DFT results

r2SCAN+D3(BJ) run on ordered PtS0.5Se1.5 (space group P3m1, No. 156) finished: cell length a = 3.684 Å, c-axis length = 10.41 Å
r2SCAN run on CaZn2AlSi(010) surface (space group Imm2, No. 44), 12.3 Å thin film finished: average nearest-neighbor distance = 2.601 Å, slab thickness between the outermost nuclei = 10.51 Å, minimum nearest-neighbour distance = 2.404 Å
r2SCAN run on TaCo3 (space group P63/mmc), (0001) surface, 8.2 Å film finished: E_surf = 2.38 J/m^2
mBJ run on columbite-type tin dioxide finished: calculated max. energy gap near EF = 3.008 eV, calculated E_LUMO − E_HOMO = 3.008 eV [measured: SnO2 (Pbcn): band gap 3.74 eV (film, optical transmission)]
PBEsol run on ordered Ga0.8Al0.2P(11-20) surface (space group R3m, No. 160), 7.7 Å thin film finished: calculated min. direct gap = 1.535 eV
r2SCAN+D3(BJ) run on TaNb2WS8 (space group Pmm2), O substituting for S (next to 1 Nb and 2 Ta), 1 in 16 finished: substitution energy = -1.79 eV
MACE-MPA-0 (machine-learned potential) run on Hf5Co4Zn (space group P4/mmm, No. 123) finished: mean atomic volume = 16.1 Å³ per atom
r2SCAN run on Nb4AuSiC2 (space group P-6m2, No. 187) finished: cell length a = 3.220 Å, c-axis length = 12.92 Å
HSE06 run on Cs4RuO4(001) surface (space group I4/m, No. 87), 8.8 Å thin film (remark: not the ground state) finished: E_vac − E_VBM = 2.97 eV
LDA run on CrAs2 (space group Pnn2), neutral Cr vacancy, 36-atom cell (remark: doubtful: the moment doesn't fit the electron count, so bands are partly filled on this k-mesh) finished: total magnetic moment per cell = 2.643 μ_B, highest spin magnetic moment among all atomic sites = 2.762 μ_B
HSE06 run on HfPd3Al2 (space group P-3m1), (10-10) surface, 11.5 Å film finished: calculated energy gap = 0.00 eV
PBEsol run on Hf6VZn5(010) surface (space group Cmmm, No. 65), 20.8 Å thin film finished: net magnetization = 0.03 Bohr magnetons per atom